rhombohedral BaPt$_{2}$Ni (R$\bar{3}$m, No. 166) was studied in LDA, where its atomic volume equals 22.0 A^3/atom.

tetragonal CsCd$_{4}$P$_{2}$As (P4/mmm, No. 123) was studied in r2SCANh, where its atomic volume equals 27.0 A^3/atom.

tetragonal GaB$_{2}$N$_{2}$P (I$\bar{4}$m2, No. 119) (biaxial ε$_{∥}$ = -0.5%, (110) plane) was studied in PBEsol, where its atomic volume equals 9.5 A^3/atom.

L12 Fe$_{3}$Ga (biaxial ε$_{∥}$ = -1%, (001) plane) was studied in HSE06, where its atomic volume equals 13.1 A^3/atom. In the lab, unstrained Fe3Ga (Pm-3m) shows a volume of 12.67 Å³/atom (diffraction).

Within PET-MAD-S 1.6 (machine-learned potential), CaRh3GaGe (P-6m2) is found to have an atomic volume of 17.1 A^3/atom.

Within BEEF-vdW, hexagonal WMoS$_{4}$ (P$\bar{6}$m2, No. 187) (-1% strain applied along the [11$\bar{2}$0] axis) is found to have an atomic volume of 19.4 A^3/atom.

Within GFN1-xTB (tight binding), Cu is found to have an atomic volume of 14.0 A^3/atom. In the lab, it shows a volume of 11.60 Å³/atom (diffraction).

Within r2SCAN, rhombohedral BaPdCuGa (R3m, No. 160) (biaxial ε$_{∥}$ = +3%, (0001) plane) is found to have an atomic volume of 24.4 A^3/atom.